ordered GaP<sub>0.5</sub>As<sub>0.5</sub> in No. 216
functional: DFT-HSE06
calculated band gap: 1.9 eV
experiment: GaP0.5As0.5 (alloy, F-43m): band gap 2.0 eV (300 K)

BaSrZr<sub>2</sub>O<sub>6</sub> in No. 38, +0.75% uniaxial strain along [010]
functional: DFT-PBEsol
hole mass (harmonic mean over directions): 1.248 m_e
energy relative to the unstrained cell: 0.508 meV/atom
uniaxial stress, positive in tension: 1.670 GPa

MnNbAs<sub>2</sub> in No. 164, on the lattice of MnNbSb2
functional: DFT-PBE
mean distance to the nearest neighbour: 2.771 Å
mean distance from the As site to its 6 nearest neighbours: 2.772 Å

InGaPSb in No. 156, +0.8% biaxial strain in the (0001) plane
functional: WC
density of states within about 0.2 eV of the Fermi level: 0.161 states/eV per atom
mean Fermi velocity: 3.410 10⁵ m/s